Computed values

Ag₄Mg₂SiGeTe₈ (space group C2) by PBEsol → electron effective mass m* 0.08 m_e
Al₂CS (space group R3̄m) by PBEsol → cell length a 3.189 Å, c 16.38 Å
LuCsS₂ (space group R3̄m), (112̄0) facet, d_slab = 4.0 Å by MACE-MPA-0 (machine-learned potential) → γ_surf 0.34 J m⁻²
BiSbSeTe₂, Zn_{Sb} in a sheet, x_Zn = 25% by PBE → thickness between the outermost atoms 7.206 Å, mean dopant-site bond length (CN = 6) 3.202 Å, change in the in-plane area per atom -0.602 %
Si6CSnGe4 (space group Cm) by SevenNet-0 (machine-learned potential) → cell volume per atom 20.2 Å3/atom
anti-PbCl2-type Rb₂S, Hᵢ×, 24-atom supercell, S-rich conditions by PET-OMat-S+D3(BJ) (machine-learned potential) → formation energy 1.20 eV
HgSe (space group P3221), (10-10) surface, 4.9 Å film by PBE → γ_surf 0.36 J m⁻²
Al₄GaP₃As₂ (space group R3m), (112̄0) facet, d_slab = 3.9 Å by WC → E_vac − E_CBM 3.67 eV
β-Sn₃N₄ (space group P6₃/m), (0001) facet, d_slab = 3.4 Å by PBEsol → valence band maximum below the vacuum level 6.14 eV; vs measured: Sn3N4 (Fd-3m): ionisation energy 5.9 eV (film)
ordered Zr₀.₅Ti₀.₅Si (space group Pmc2₁), (010) facet, d_slab = 10.3 Å by LDA → electron work function 3.98 eV
ordered Ge₀.₁Si₀.₉ (space group R3m) by LDA → computed max. energy gap near E_F 0.518 eV, computed highest occupied to lowest unoccupied eigenvalue gap 0.518 eV
Hf₃Ge₂ (space group P4/mbm) by MS2 → computed band-gap energy 0.00 eV; vs measured: band gap 0 eV (metallic, no gap)
ordered WGe₀.₄Si₁.₆ (space group C2/m) by WC → density of states within about 0.4 eV of the Fermi energy 0.170 states/eV per atom
ordered In₀.₅Al₀.₅Sb (space group Cm), Hf_{In} (site 1 of 2), x_Hf = 12.5% by PBEsol → cell length a 14.87 Å, cell length b 4.470 Å, c 7.799 Å, mean dopant-site bond length (CN = 4) 2.786 Å, volume change per atom 0.301 %
AlZnMn₂ (space group P4/mmm), (110) facet, d_slab = 3.9 Å by PBE → γ_surf 1.68 J m⁻²
NiMnCl₄, 2D slab by HSE06 → net magnetization 1.17 μB/atom
GaPSe₄ (space group I4̄), (100) facet, d_slab = 12.0 Å by PBE → γ_surf 0.26 J m⁻²
CoNi3Al4 (space group Im-3m), Si substituting for Al, 1 in 16 by PBEsol → energy of substitution 0.11 eV
Co2CuAg (space group Pmm2) by EAM (force field) → cell volume per atom 13.0 Å3/atom
GeSiN2O (space group P21), (100) surface, 19.2 Å film by r2SCAN+rVV10 → valence band maximum below the vacuum level 7.06 eV
Cu, (001) facet, d_slab = 8.9 Å by PBE → density of states within about 0.2 eV of the Fermi energy 0.283 states/eV per atom
BaSrSi4 (space group C2221) by PBE → cell volume per atom 24.5 Å3/atom
ordered Hf₀.₅Zr₀.₅C (space group R3̄m), Va_{Hf}×, 32-atom supercell under +1% (0001) biaxial strain ({111} of the parent cubic lattice) by PBE → density of states within about 0.4 eV of the Fermi energy 0.300 states/eV per atom
Li₂O (space group R3̄m), Cd_{Li}, +1.6% biaxial strain in the (111) plane, 1/16 doping by r2SCAN+D3(BJ) → total spin moment m_s of the cell 0.969 Bohr magnetons, maximum local spin moment 0.165 Bohr magnetons